Calculated properties

At the a learned potential, at 300 K with vibrations, on a structure that the potential relaxed and DFT didn't level, monoclinic Tl4In2Se5 in P21/c shows a finite-temperature volume V at 300 K (MLIP, vibrations included) of 28.67 A^3/atom.

According to a learned potential, at 300 K with vibrations, on a structure that the potential relaxed and DFT didn't, chrysoberyl (BeAl2O4) has a finite-temperature volume V at 300 K (MLIP, vibrations included) of 8.14 A^3/atom. As measured, BeAl2O4 (Pnma) has a volume of 8.14 Å³/atom (diffraction).